Computed values

[GGA-PBE] rhombohedral Ga₄BAs₅ in R3m: density ρ = 5.000 g/cm3, mean nearest-neighbor separation = 2.377 angstrom, average distance between Ga and its 4 nearest neighbours = 2.465 angstrom
[SevenNet-0+D3(BJ) (machine-learned potential)] rhombohedral KO₃Br in R3m: enthalpy of formation = -0.8 eV/atom [measured: formation enthalpy -360.2 kJ/mol (298 K)]
[r2SCAN meta-GGA] chalcopyrite AgGaS₂ (remark: doubtful: it includes the strain energy of another functional's geometry): enthalpy of formation = -0.6 eV/atom [measured: formation enthalpy -302.8 kJ/mol, or -0.7846 eV/atom (298 K, EMF)]
[GGA-PBEsol] monoclinic Al₅InP₂As₃Sb in Cm: enthalpy of formation = -0.3 eV/atom
[DFT-LDA] orthorhombic ordered PdSn₀.₅Ge₀.₅ in Pmn2₁, (1 0 0)-oriented surface, film thickness 3.6 Å: surface formation energy = 1.2 J/m^2
[RPBE] C40 NbSi₂ in P6₄22, (0001)-oriented surface, film thickness 13.2 Å: average DOS within approximately ±0.2 eV of the Fermi level = 0.687 states/eV per atom
[GGA-PBE] β-Ge₃N₄ in P6₃/m, silicon at the germanium position, sublattice concentration 1/12: unit-cell parameter a = 8.078 angstrom, c = 3.095 angstrom, average distance from the dopant site to its 4 nearest neighbors = 1.760 angstrom, volume change per atom = -1.496 %
[DFT-LDA] rhombohedral MoAsBr in R3m, two-dimensional (2D) nanosheet, 1L (remark: doubtful): E_vac − E_VBM = 6.1 eV
[SevenNet-0+D3(BJ) (machine-learned potential)] monoclinic InGa₃Al₂N₆ (indium gallium aluminum nitride) in Cm, carbon at the nitrogen position (site 1 of 6), sublattice concentration 1/12: substitutional energy = 3.2 eV
[HSE06@PBE] orthorhombic ordered W₀.₅Mo₀.₅Se₂ in Pmmn, two-dimensional (2D) nanosheet, 1L: E_vac − E_VBM = 5.3 eV
[optB88-vdW] monoclinic WSSe in Cm, two-dimensional (2D) nanosheet, 1L: E_vac − E_VBM = 5.8 eV
[GGA-PBE] cubic PdSe₂ (palladium selenide) in Pa-3, (0 0 1)-oriented surface, film thickness 6.2 Å: E_vac − E_F = 5.1 eV [measured: PdSe2 (puckered pentagonal layered, Pbca): work function 4.88 eV (film, 20 layers, Kelvin probe force microscopy)]
[GGA-PBE] Nb₂S₂TeSe, two-dimensional (2D) nanosheet (remark: doubtful: it includes the strain energy of another functional's geometry): mixing enthalpy ΔH_mix with respect to NbSSe and NbSTe in the same 2D structure = -1.264 meV per atom
[EAM (force field)] orthorhombic Fe-Pt-Pd compound Fe₂PtPd in Pmmm: Voigt–Reuss–Hill shear modulus = 57.69 GPa, aggregate Young's modulus Y (VRH) = 156.9 GPa, Hill-averaged Poisson ratio = 0.360, polycrystalline longitudinal elastic wave velocity v_l = 4.475 km s⁻¹, speed of sound (shear waves, polycrystal) = 2.091 km s⁻¹, Debye temperature derived from elastic moduli = 298.1 K
[DFT-LDA] GaAlP2 in P-4m2, Zn substituting for Ga, 1 in 8 (remark: doubtful: it includes the strain energy of another functional's geometry): substitutional energy = 1.0 eV
[LAK] monoclinic Co-Cu-In-Al compound Co₂Cu₂In₃Al₃ in Pm: average DOS within approximately ±0.4 eV of the Fermi level = 0.349 states/eV per atom